Calculated properties

YInN2 (space group R-3m) / PW91 / volume: 14 Å³/atom
tetragonal ordered Cd0.5Hg0.5Te (space group No. 115) / CHGNet 0.3.0 (machine-learned potential) / volume: 37 Å³/atom
defect chalcopyrite CdGa2Te4, biaxially strained by -1% in the (100) plane / PBEsol / volume: 31 Å³/atom; vs lab value: unstrained CdGa2Te4 (I-4): volume 31.32 Å³/atom (diffraction)
tetragonal PbSeSnTe (space group No. 123), +1.5% [100] uniaxial strain / PBE / volume: 32 Å³/atom
hexagonal MoSSe (space group No. 187), biaxially strained by -2.25% in the (0001) plane / GFN1-xTB (tight binding) (remark: doubtful: it relaxed to a cell whose proportions differ from the given one's by over 8%) / volume: 18 Å³/atom
HfZr2TiO8 (space group P-42m) / PBE / volume: 11 Å³/atom
trigonal ordered In0.5Al0.5N (space group No. 156) / PBE / volume: 13 Å³/atom
trigonal titanium molybdenum aluminum carbide Ti3Mo3Al2C4 (space group No. 156), at p = 2.5 GPa / PBEsol / volume: 12 Å³/atom
orthorhombic hafnium tantalum titanium nitride Hf2TaTiN4 (space group No. 65) / PET-OMat-S (machine-learned potential) / volume: 11 Å³/atom
FeSi-type RuSi (space group P213), +0.75% biaxial strain in the (001) plane / CHGNet 0.3.0 (machine-learned potential) / volume: 13 Å³/atom
trigonal AsCd2Cl (space group No. 156), biaxially strained by -1.2% in the (0001) plane / CHGNet 0.3.0 (machine-learned potential) / volume: 31 Å³/atom
hexagonal lutetium gold germanide LuAuGe (space group No. 186), -0.75% [11-20] uniaxial strain / PET-OMat-S (machine-learned potential) / volume: 20 Å³/atom; vs lab value: unstrained LuAuGe (P63mc): volume 19.68 Å³/atom (diffraction)
trigonal CGe2 (space group No. 156), at p = 6 GPa / MACE-MPA-0 (machine-learned potential) / volume: 15 Å³/atom
TaWO4 (space group Cmmm), at 5 GPa / PBEsol / volume: 11 Å³/atom
tetragonal mercury lead sulfide HgPbS2 (space group No. 123) / vdW-DF2 / volume: 27 Å³/atom
trigonal AuCuSnBi intermetallic (space group No. 156), biaxially strained by -2% in the (11-20) plane / SevenNet-l3i5 (machine-learned potential) / volume: 23 Å³/atom
Ge3Si (space group C2/m) / Tersoff (force field) / volume: 22 Å³/atom
Al2PAs (space group R3m), -0.5% biaxial strain in the (0001) plane / LDA / volume: 21 Å³/atom
CuSnZn2O4 (space group C2/m), +0.75% biaxial strain in the (001) plane / PBE / volume: 13 Å³/atom
AuCu3-type LaTl3 / PBE / volume: 29 Å³/atom
orthorhombic Cd2MnSeTe2 (space group No. 44) / PBEsol / volume: 31 Å³/atom
tetragonal SrZrO3 (space group I4/mcm), -0.8% uniaxial strain along [001] / MACE-MPA-0 (machine-learned potential) / volume: 14 Å³/atom; vs lab value: unstrained SrZrO3 (Pnma): volume 13.79 Å³/atom (diffraction)
orthorhombic ordered SrZr0.5Ti0.5O3 (space group No. 25) / MACE-MPA-0 (machine-learned potential) / volume: 14 Å³/atom
monoclinic titanium tantalum niobium carbide TiTa2NbC4 (space group No. 8), biaxially strained by +1.5% in the (010) plane / PBEsol / volume: 11 Å³/atom
monoclinic ordered Sc0.5In0.125Al0.375N (space group No. 12) / PET-OMat-S (machine-learned potential) / volume: 11 Å³/atom
trigonal ordered Ge0.625Si0.375 (space group No. 156), biaxially strained by +2% in the (0001) plane / PET-OMat-S (machine-learned potential) / volume: 23 Å³/atom
cubic magnesium osmium hydride Mg2OsH6 (space group No. 225), biaxially strained by +3% in the (111) plane / PBEsol / volume: 8 Å³/atom
tetragonal AgCu2AuSn2 intermetallic (space group No. 107) / PET-MAD-S 1.6 (machine-learned potential) / volume: 18 Å³/atom
InGaAl2O6 (space group Cm), +3% biaxial strain in the (010) plane / PET-OMat-S (machine-learned potential) / volume: 12 Å³/atom
cubic tantalum titanium silicide Ta3TiSi4 (space group No. 221) / PET-OMat-S (machine-learned potential) / volume: 17 Å³/atom
GeSi2 (space group P-3m1), +2% biaxial strain in the (0001) plane / Tersoff (force field) / volume: 22 Å³/atom
PbSnPCl (space group R3m) / PET-OMat-S (machine-learned potential) / volume: 28 Å³/atom